{"formula": "RbBiS2", "sg": "R-3m", "xc": "HSE06", "calculated direct band gap [eV]": 2.45, "calculated band gap in the presence of spin-orbit coupling [eV]": 1.49, "calculated direct band gap with SOC [eV]": 1.88, "lab value": "band gap 1.36 eV (300 K, thermal gap)"}
{"formula": "orthorhombic As₂Se₅", "sg": "Fdd2", "xc": "HSE06", "calculated direct band gap [eV]": 2.46, "calculated band gap in the presence of spin-orbit coupling [eV]": 2.35}